formula & space group & case & method & remark & result & measured \\
\hline
PbMgSe₂ & P4/mmm & P1̄-ordered, unlike-pair fraction 67% & PBEsol & - & formation enthalpy -0.78 eV atom⁻¹ & - \\
Rb₂NbCl₆ & Fm3̄m & lattice parameters set to Rb₂NbBr₆ values & r2SCAN & - & bulk modulus K 4 GPa & - \\
GeSnS₂Te₂ & P3̄m1 & lattice parameters set to HfSnS₂Te₂ values & vdW-DF2 & - & D(E) averaged from about 0.2 eV below to about 0.2 eV above E_F 0.645 states/eV per atom & - \\
MnFe₂Pt₂Ni₅ & P4/mmm & uniaxially strained by +1% along [100] & PBEsol & - & mean atomic volume 11.9 Å^3/atom & - \\
Rb2Al2As2O & C2/m & - & HSE06 & - & density 3.796 g/cm^3; mean distance to the closest neighbouring atom 2.396 Å; unit cell dimension a 11.72 Å; cell parameter along the b axis 4.045 Å; unit cell dimension c 8.298 Å; ∠(a, c) of the conventional cell 119.6 deg & - \\
RbPrS₂ & R3̄m & - & PET-OMat-S (machine-learned potential) & - & mean atomic volume 30.3 Å^3/atom & volume 29.44 Å³/atom (293 K, diffraction) \\
ordered W₀.₇₅Mo₀.₂₅O₃ & Cm & - & rSCAN & - & computed E_gap 1.30 eV & - \\
YPdSb₂ & P4/nmm & - & PBEsol & - & elastic constant C33 111.9 GPa; elastic constant C44 36.28 GPa; max. Γ phonon freq. (computed cell) 178.9 1/cm; ν_VRH 0.321; speed of sound (longitudinal, polycrystalline) 3.842 km s⁻¹; S-wave velocity of the polycrystalline material 1.975 km s⁻¹ & - \\
CaAgAsS4 & C2 & - & SCAN & doubtful: it includes the strain energy of another functional's geometry & formation enthalpy -0.73 eV atom⁻¹ & - \\
ZrMn₂Zn₃ & P4/mmm & under biaxial strain of -3% in the (001) plane, other dimensions fixed & r2SCAN & - & mean distance to the closest neighbouring atom 2.637 Å; minimum distance from Zn to its nearest neighbors 2.591 Å; longest Zn bond length in the first coordination shell 3.025 Å & - \\
NpSO5 & - & sheet & PBEsol+U & - & max. atomic spin moment m_s 0.776 μ_B & - \\
Zr3Ti2Se10 & C2/m & - & rev-vdW-DF2 & - & computed E_gap 0.00 eV & - \\